Simulation summary

Task: estimate the LDA result for alpha-gallium(010) surface (thickness t = 3.8 Å).
Answer: computed band gap 0.00 eV
In experiments on bulk Ga (Cmce), the band gap is 0 eV (a metal, no gap).

Q: What does PBEsol give for the (110) surface of zinc-blende CdSe (F-43m) (4.3 Å film)?
A: The computed band gap is 1.89 eV.
In experiments on bulk CdSe (sphalerite, F-43m), the band gap is 1.7 eV (300 K, direct).

Q: What does HSE06@PBE give for a nanosheet of 4H-tin disulfide (layer count 3)?
A: The computed band gap is 2.11 eV.
As measured, bulk SnS2 (4-layer polytype, P63mc) has a band gap of 2.22 eV (optical absorption).

Task: estimate the PBE result for a nanosheet of MoWO6 (Pmn21, #31) (layer count 2).
Answer: computed band gap 1.06 eV

Q: What does HSE06@PBE give for the (11-20) surface of hexagonal CsMgCl3 (P63/mmc) (7.4 Å film)?
A: The computed band gap is 6.02 eV.
In the lab, bulk CsMgCl3 (P63/mmc) shows a band gap of 8.5 eV.

Task: estimate the RPBE result for CdMgSe2(10-10) surface (P63mc, #186) (thickness t = 3.7 Å).
Answer: computed band gap 2.53 eV

Q: What does HSEsol give for 3C-silicon carbide (F-43m, #216)?
A: The computed band gap is 2.19 eV.
Experiment gives it a band gap of 2.2 eV (3C, bulk).

Task: estimate the HSE06@PBE result for the (110) surface of GaAs (gallium arsenide) (thickness t = 18.3 Å).
Answer: computed band gap 1.20 eV
Experimentally, bulk GaAs (F-43m) has a band gap of 1.4 eV (300 K).

Task: estimate the HSE06 result for BAlP2 (R3m).
Answer: computed band gap 1.14 eV

Q: What does HSE06@PBE give for a nanosheet of Ga2SeS (P-3m1, #164) (layer count 4)?
A: The computed band gap is 2.21 eV.

Q: What does RPBE+D3(BJ) give for a (110) thin film of InAs (indium arsenide) (approximately 9 Å thick)?
A: The computed band gap is 0.95 eV.

Q: What does r²SCAN give for the (111) surface of Al (aluminum) (thickness t = 7.0 Å)?
A: The computed band gap is 0.00 eV.
As measured, bulk Al (Fm-3m) has a band gap of 0 eV (a metal, no gap).

Task: estimate the HSE06 result for Zn4S3Se (Pmm2, #25).
Answer: computed band gap 2.98 eV

Q: What does LDA give for Ge5SSeTe3(010) surface (Cm, #8) (thickness t = 6.2 Å)?
A: The computed band gap is 0.76 eV.

Q: What does optB88-vdW give for MgSiAsP (I212121, #24)?
A: The computed band gap is 1.37 eV.

Q: What does HSE06 give for a (11-20) thin film of Mg2SrCO (ca. 8 Å thick, in the ordered crystal's own setting, outermost Sr sites occupied by Pb)?
A: The computed band gap is 1.12 eV.

Q: What does WC give for a (111) thin film of Pt3Ti (approximately 9 Å thick, with Ni on the outermost Pt sites)?
A: The computed band gap is 0.00 eV.

Q: What does revPBE give for the (111) surface of K2MoCl6 (potassium hexachloromolybdate(IV)) (Fm-3m, #225) (thickness t = 11.2 Å)?
A: The computed band gap is 0.00 eV.

Q: What does r²SCAN give for a nanosheet of SnTe2 (tin ditelluride)?
A: The computed band gap is 0.00 eV.

Task: estimate the PBEsol result for Ni (nickel) (Im-3m, #229).
Answer: computed band gap 0.00 eV
Measurements on Ni (Fm-3m) find a band gap of 0 eV (a metal, no gap).

Task: estimate the PBEsol+D3(BJ) result for Hg5Se2Te3 (R3m, #160).
Answer: computed band gap 0.00 eV

Task: estimate the HSE06@PBE result for pyrite-type HAlO2(001) surface (thickness t = 7.1 Å).
Answer: computed band gap 5.78 eV

Q: What does HSE06@PBE give for GaCa2Sr2LiAs4 (Cm, #8)?
A: The computed band gap is 0.56 eV.

Q: What does vdW-DF-cx give for ZrHf5 (P-6m2, #187)?
A: The computed band gap is 0.00 eV.

Task: estimate the PBEsol result for ZnCu5(10-10) surface (P-3m1, #164) (thickness t = 8.8 Å).
Answer: computed band gap 0.00 eV

Task: estimate the r2SCAN+rVV10 result for SnHf2S2Se4 (Cm, #8).
Answer: computed band gap 0.74 eV

Q: What does HSE06@PBE give for GeSiO4(001) surface (P21/c, #14) (thickness t = 7.1 Å)?
A: The computed band gap is 4.87 eV.

Task: estimate the PW91 result for fcc titanium.
Answer: computed band gap 0.00 eV
Experiment gives Ti (P63/mmc) a band gap of 0 eV (a metal, no gap).

Task: estimate the PBE+D3(BJ) result for ε-InAu3(100) surface (thickness t = 9.4 Å).
Answer: computed band gap 0.00 eV

Task: estimate the r²SCAN result for GaIn4Sb5(100) surface (I-4m2, #119) (thickness t = 7.0 Å).
Answer: computed band gap 0.36 eV
Experimentally, bulk Ga0.2In0.8Sb (alloy, F-43m) has a band gap of 0.23 eV (polycrystal, 300 K, electrical and optical).

Q: What does PBE+D3(BJ) give for a nanosheet of Bi2Sb2SeS3Te2 (Pm, #6) (1 ML)?
A: The computed band gap is 1.06 eV.

Task: estimate the PBE result for NiCo2Fe3(100) surface (Cmmm, #65) (thickness t = 3.9 Å).
Answer: computed band gap 0.00 eV